First-principles data

Experiment gives RuS2 (laurite, Pa-3) at ambient pressure a band gap of 1.4 eV (approximate value). According to PBE0, pyrite-type RuS2 (at 6 GPa) has a computed Eg of 2.51 eV. At the DFT-HSE06 level, monoclinic ordered SrGaAlTe0.5S3.5 (space group Cm) shows a computed Eg of 3.79 eV. According to DFT-HSE06, Zn5Se3STe (space group Cm) has a computed Eg of 2.07 eV. According to DFT-HSE06, orthorhombic ordered HfTa0.5Nb0.5Ge (space group Immm) (shear strain of +3% between the [001] and [010] directions) has a computed Eg of 0.00 eV. According to MN12-SX, tetragonal AsBe2PSr (space group I4mm) has a computed Eg of 1.08 eV. According to vdW-DF-cx, tetragonal intermetallic LuZrZnCd (space group I4/mmm) has a computed Eg of 0.00 eV. At the DFT (LDA) level, Ga3SbNAs3 (space group Amm2) shows a computed Eg of 0.00 eV. When GaP0.25As0.75 (alloy, F-43m) is measured, the band gap is 1.72 eV (film, photoluminescence). At the DFT-r2SCAN level, rhombohedral ordered GaP0.25As0.75 (space group R3m) shows a computed Eg of 1.20 eV.